Ga-doped polar orthorhombic Hf<sub>0.5</sub>Zr<sub>0.5</sub>O<sub>2</sub> (Pca2₁) with Ga on 12.5% of cation sites and charge-compensating vacancies on 3.12% of O sites, stress-free, one quasi-random Hf14Zr14Ga4O62 cell | r²SCAN+rVV10 (remark: not checked against measurements) | lattice constant a: 5.251 Å | lattice constant b: 5.015 Å | lattice constant c: 5.060 Å
rock salt AlN with Sc on 29.2% of the cation sites, stress-free, one quasi-random Al34Sc14N48 cell | r²SCAN+rVV10 | lattice constant a: 4.191 Å
RP-structured Sr<sub>3</sub>Ti<sub>2</sub>O<sub>7</sub>, (001) film at 0% biaxial strain, space group I4/mmm, the ideal Ruddlesden-Popper cell's axes a ≤ b | GGA-PBEsol (remark: not checked against measurements) | a: 3.886 Å | lattice parameter b: 3.886 Å | lattice parameter c: 20.222 Å | V per formula unit: 152.72 Å^3 | mean octahedron–anion–octahedron bond angle: 178.5 degrees
cubic (B1) Al<sub>0.75</sub>Sc<sub>0.25</sub>N with 8.33% cation-site Hf and 8.33% anion-site C substitution, stress-free, one quasi-random Al32Sc12Hf4C4N44 cell | DFT-LDA (remark: not checked against measurements) | lattice constant a: 4.203 Å
layered hexagonal (held flat) GaN with Er on 33.3% of the cation sites, stress-free, one quasi-random Ga32Er16N48 cell | r²SCAN+rVV10 (remark: not checked against measurements) | lattice constant a: 3.525 Å | lattice constant c: 4.762 Å
zinc blende AlN with Mg on 16.7% of the cation sites and Ti on 16.7% of the cation sites, stress-free, one quasi-random Al32Mg8Ti8N48 cell | r²SCAN (remark: not checked against measurements) | lattice constant a: 4.460 Å
wurtzite Al0.67Sc0.33N with Mg on 4.17% of the cation sites and Ti on 4.17% of the cation sites, stress-free, one quasi-random Al28Sc16Ti2Mg2N48 cell | r²SCAN (remark: not checked against measurements) | lattice constant a: 3.287 Å | lattice constant c: 5.008 Å
Mo<sub>2</sub>CoB<sub>2</sub> (#71) | GGA-PBEsol | a: 3.1454 Å | lattice parameter b: 4.5181 Å | lattice parameter c: 7.0483 Å; vs observed: a = 3.166, b = 4.568, c = 7.091 Å (powder XRD, on the paper's own axes)
polar orthorhombic (space group No. 29) ZrO<sub>2</sub> with Y on 6.25% of cation sites, compensating V_O on 1.56% and uncompensated V_O on 1.56% of O sites, stress-free, one quasi-random Zr30Y2O62 cell | DFT-LDA (remark: not checked against measurements) | lattice constant a: 5.215 Å | lattice constant b: 5.028 Å | lattice constant c: 5.053 Å
sphalerite-type GaN with Lu occupying 4.17% of the cation sublattice, stress-free, one quasi-random Ga46Lu2N48 cell | GGA-PBEsol (remark: not checked against measurements) | lattice constant a: 4.523 Å
rock-salt AlN doped with 50 at.% Y (cation basis), stress-free, one quasi-random Al24Y24N48 cell | DFT-LDA (remark: not checked against measurements) | lattice constant a: 4.528 Å
wurtzite AlN co-doped with Zn (12.5% of cation sites) and Hf (12.5% of cation sites), stress-free, one quasi-random Al36Zn6Hf6N48 cell | r²SCAN+rVV10 (remark: not checked against measurements) | lattice constant a: 3.192 Å | lattice constant c: 5.017 Å
D022 vanadium trialuminide (#139) | r²SCAN | a: 3.745 Å | lattice parameter c: 8.241 Å; vs observed: a = 3.78, c = 8.321 Å (diffraction)
rutile TiO<sub>2</sub>, (101) film clamped to the lattice of SnO2, space group Pc, the ideal rutile cell's axes | DFT-LDA (remark: not checked against measurements) | a: 4.700 Å | lattice parameter b: 4.724 Å | lattice parameter c: 2.906 Å | V per formula unit: 32.17 Å^3 | greatest deviation of any interaxial angle from 90°: 4.2 degrees
CsCl-type LiAg (Pm-3m) | r²SCAN | a: 3.1441 Å; vs observed: a = 3.17 Å (β, cP2)
layered hexagonal Ga<sub>0.75</sub>Sc<sub>0.25</sub>N kept flat, O substituting on 12.5% of the anion sites, with vacancies on 4.17% of the cation sites compensating, stress-free, one quasi-random Ga34Sc12N42O6 cell | r²SCAN (remark: not checked against measurements) | lattice constant a: 3.432 Å | lattice constant c: 4.541 Å
wurtzite ZnO alloyed with Mg at 16.7% of the cation sites, (0001) film at +3% biaxial strain, one quasi-random Zn40Mg8O48 cell | DFT-LDA (remark: not checked against measurements) | lattice constant a: 3.291 Å | lattice constant c: 4.957 Å
TiO<sub>2</sub>:Al (rutile, 2 Al_Ti + 1 V_O in 8 f.u.), lowest arrangement found, (001) film at 0% biaxial strain, space group Cm, the ideal rutile cell's axes a ≤ b | GGA-PBEsol (remark: not checked against measurements) | a: 4.549 Å | lattice parameter b: 4.549 Å | lattice parameter c: 2.948 Å | V per formula unit: 30.48 Å^3 | greatest deviation of any interaxial angle from 90°: 1.9 degrees
wurtzite GaN with Be on 8.33% of the cation sites and O on 8.33% of the anion sites, stress-free, one quasi-random Ga44Be4N44O4 cell | r²SCAN (remark: not checked against measurements) | lattice constant a: 3.161 Å | lattice constant c: 5.131 Å
wurtzite GaN alloyed with Y at 25% of the cation sites, stress-free, one quasi-random Ga36Y12N48 cell | r²SCAN+rVV10 (remark: not checked against measurements) | lattice constant a: 3.341 Å | lattice constant c: 5.268 Å
polar orthorhombic (Pca21) HfO2 with Ca on 3.12% of the cation sites and compensating vacancies on 1.56% of the O sites, stress-free, one quasi-random Hf31CaO63 cell | r²SCAN+rVV10 (remark: not checked against measurements) | lattice constant a: 5.235 Å | lattice constant b: 5.021 Å | lattice constant c: 5.063 Å
Zn-substituted wurtzite GaN, 6.25% on cation sites, with 2.08% of N sites vacant to compensate, stress-free, one quasi-random Ga45Zn3N47 cell | GGA-PBEsol (remark: not checked against measurements) | lattice constant a: 3.194 Å | lattice constant c: 5.199 Å
K<sub>4</sub>Au<sub>7</sub>Ge<sub>2</sub> (#166) | r²SCAN | lattice parameter a (hexagonal setting): 6.506 Å | c (hexagonal axes): 28.047 Å
polar orthorhombic (Pca21) Hf<sub>0.5</sub>Zr<sub>0.5</sub>O<sub>2</sub> with Al on 12.5% of the cation sites and W on 6.25% of the cation sites, stress-free, one quasi-random Hf13Zr13Al4W2O64 cell | r²SCAN+rVV10 (remark: not checked against measurements) | lattice constant a: 5.276 Å | lattice constant b: 4.984 Å | lattice constant c: 5.030 Å
polar orthorhombic (Pca21) ZrO<sub>2</sub> with Sc on 3.12% of the cation sites and V on 3.12% of the cation sites, stress-free, one quasi-random Zr30ScVO64 cell | HSE (remark: not checked against measurements) | lattice constant a: 5.287 Å | lattice constant b: 5.048 Å | lattice constant c: 5.078 Å
rutile TiO<sub>2</sub>, (101) film at 0% biaxial strain, space group I212121, the ideal rutile cell's axes | GGA-PBEsol (remark: not checked against measurements; its symmetry isn't settled) | a: 4.593 Å | lattice parameter b: 4.593 Å | lattice parameter c: 2.939 Å | V per formula unit: 31.00 Å^3
wurtzite-type GaN with scandium on 16.7% of the cation sites, segregated to every second (0001) plane, stress-free, Ga40Sc8N48 cell | r²SCAN | lattice constant a: 3.241 Å | lattice constant c: 5.216 Å
Mo2C (Pbcn) | r²SCAN | a: 4.728 Å | lattice parameter b: 6.056 Å | lattice parameter c: 5.215 Å; vs observed: a = 4.737, b = 6.032, c = 5.202 Å (powder XRD, on the paper's own axes)
L12 ZrRh<sub>3</sub> | GGA-PBEsol | a: 3.9048 Å; vs observed: a = 3.928 Å (Cu3Au-type, zirconium-rich limit of homogeneity range)
wurtzite ZnO with Al on 12.5% of the cation sites and compensating vacancies on 6.25% of the cation sites, stress-free, one quasi-random Zn39Al6O48 cell | GGA-PBEsol (remark: not checked against measurements) | lattice constant a: 3.211 Å | lattice constant c: 5.159 Å
wurtzite AlN with La on 16.7% of the cation sites, (0001) film at 0% biaxial strain, one quasi-random Al40La8N48 cell | r²SCAN+rVV10 (remark: not checked against measurements) | lattice constant a: 3.245 Å | lattice constant c: 5.192 Å
GaN in the flat-layer P6_3/mmc-type hexagonal structure (planarity imposed), 16.7% of cation sites occupied by B, clamped to the wurtzite phase's (0001) plane at 0% biaxial strain, one quasi-random Ga40B8N48 cell | DFT-LDA (remark: not checked against measurements) | lattice constant a: 3.049 Å | lattice constant c: 5.279 Å